DFT results

With optB86b-vdW, we obtain for beta-TaON in P21/c an atomic volume of 10.7 Å³/atom. Experiment gives it a volume of 10.76 Å³/atom (diffraction).
With r2SCAN, we obtain for Ta$_{4}$Nb$_{2}$C$_{5}$ in C2/m, No. 12 a net magnetic moment μ of 0.00 Bohr magnetons per atom.
Calculations on LiNd2S3 in Immm with r2SCAN yield an atomic volume of 22.8 Å³/atom.
Calculations on BaSrZnWO6 in F-43m with Meep, on r2SCAN with the gap of HSE06 yield a WGP ER (λ = 193 nm) of 33.2 dB and an optical transmission through the wire-grid polarizer (WGP) at 193 nm of 27 %.
Calculations on AgGe$_{2}$Te$_{3}$ in C2/m, No. 12 with r2SCAN+rVV10 yield a shear elastic modulus of 14 GPa and a Young modulus of 37 GPa.
Calculations on In$_{6}$TeO$_{12}$ in R$\bar{3}$, No. 148 with HSE06 yield a computed E$_{g}$^dir of 2.87 eV.
Calculations on In$_{3}$Se$_{4}$ in R$\bar{3}$m, No. 166 with optB86b-vdW yield a crystal density of 6.16 g/cc, an E$_{hull}$ (compound itself excluded from the hull) of -14 meV atom⁻¹ and a DOS(E$_{F}$) of 0.16 per eV per atom.
Calculations on YScAl in Cmcm with r2SCAN yield a net magnetic moment μ of 0.00 Bohr magnetons per atom.
Calculations on ScHf$_{5}$Si$_{4}$ in Amm2, No. 38 with r2SCAN yield a bulk modulus K of 138 GPa.
Calculations on Mn$_{3}$Al$_{2}$Ge in Cmmm, No. 65 with r2SCAN yield a shear elastic modulus of 78 GPa and a Young modulus of 188 GPa.
Calculations on Mg$_{2}$P$_{2}$O$_{7}$ (magnesium diphosphate) in P2$_{1}$/c, No. 14 (temperature: 300, mass of: Mg, mass: 55.9) with Boltzmann equation in PET-MAD, on a structure that the potential relaxed and DFT didn't, with Mg's mass set to 55.9 yield a relative coherence contribution to the lattice thermal conductivity at room temperature (BTE, machine-learned potential, mass of one element modified) of 22.82 %, a four-phonon scattering fraction for heat-carrying phonons at room temperature (BTE, MLIP, one element's mass changed) of 12.4 %, a mean free path Λ$_{50}$ at which the normalized cumulative κ$_{lat}$ reaches 0.5 (BTE with an ML potential, one element's mass modified, T = 300 K) of 5.7 nm, a κ$_{L}$ along a at room temperature (MLIP + BTE, one element's mass changed) of 2.34 W/m-K, a lattice thermal conductivity along the b axis at room temperature from the Boltzmann transport equation using a machine-learning potential with the atomic mass of one element changed of 1.73 W/m-K and a phonon thermal conductivity in the c direction at room temperature from the Boltzmann transport equation using a machine-learned interatomic potential, with one element's mass altered of 2.38 W/m-K.
With r2SCAN, we obtain for Li$_{2}$CuAs in P6$_{3}$/mmc, No. 194 a crystal density of 4.27 g/cc, an E$_{hull}$ (compound itself excluded from the hull) of -15 meV atom⁻¹, a cohesive energy (E$_{coh}$) of 3.07 eV atom⁻¹ and a DOS(E$_{F}$) of 0.08 per eV per atom.
Calculations on Ba5CdZn2 in I4/mcm with r2SCAN+rVV10 (remark: the magnetic order is undecided) yield a maximum magnetic moment on an individual atom of 0.28 μB, a magnetization of 0.02 T and a magnitude of the spin polarisation P at the Fermi energy of 19 %.
Calculations on Cd2SnGeAs4 in I-4 with r2SCAN+rVV10 yield a r2SCAN BTE mean free path Λ$_{50}$ at 50% thermal conductivity accumulation at room temperature of 247.9 nm and a 4-phonon to total scattering rate ratio for heat-carrying modes (phonon BTE, r2SCAN, 300 K) of 16.6 %.
With r2SCAN, we obtain for the Y$_{6}$Te$_{2}$S (001) surface in P2$_{1}$/c, No. 14 a surface energy γ of 0.87 J/m^2.
Calculations on iron(II) molybdate in P-1 with r2SCAN with the gap of HSE06, with independent particles yield an imaginary part of the film's refractive index at 365 nm of 0.68 and a 365 nm refractive index (RI) of the film of 1.73.
With HSE06, we obtain for ordered Ba$_{0.5}$Ca$_{0.5}$TiO$_{3}$ in P4/mmm, No. 123 a net magnetic moment μ of 0.00 Bohr magnetons per atom.
Calculations on CeNiIn in P$\bar{6}$2m, No. 189 with PBEsol yield an atomic volume of 20.0 Å³/atom.
Calculations on Cu$_{2}$Mg(PO$_{4}$)$_{2}$ in P1, No. 1 with Boltzmann equation in the hybrid HSE06 (remark: without scattering by spins) yield a κ$_{ph}$ anisotropy ratio (max/min, 300 K, HSE06-BTE) of 1.91, a lowest principal lattice thermal conductivity (LTC) at room temperature from an HSE06 phonon BTE calculation of 4.44 W/m-K and a HSE06 lattice thermal conductivity κ$_{lat}$ at room temperature, averaged over x, y and z of 6.54 W/m-K.
Calculations on SrAu$_{2}$O$_{4}$ in I4$_{1}$/a, No. 88 with r2SCAN yield a static ε$_{r}$ of 9.6.
Calculations on Fe2CoAl in P4/nmm (double counting: fixed, bands: r2scan, kelvin: 600) with r2SCAN+DMFT at 600 K with a fixed double counting, paramagnetic, with an assumed rate for phonons yield a dc resistivity ρ at T = 600 K (DMFT) of 187 μΩ-cm and a DFT+DMFT thermopower S(600 K) of -17.3 uV/K.
With r2SCAN+rVV10, we obtain for the (103) surface of MgZnGe2As4 in I-4 (remark: may be polar) a surface energy γ of 0.87 J/m^2.
With r2SCAN, we obtain for MgZr(BO3)2 in R-3 a shear elastic modulus of 82 GPa and a Young modulus of 209 GPa.
Calculations on NiRhGe in Pnma, No. 62 with r2SCAN+rVV10 yield a shear elastic modulus of 67 GPa and a Young modulus of 183 GPa.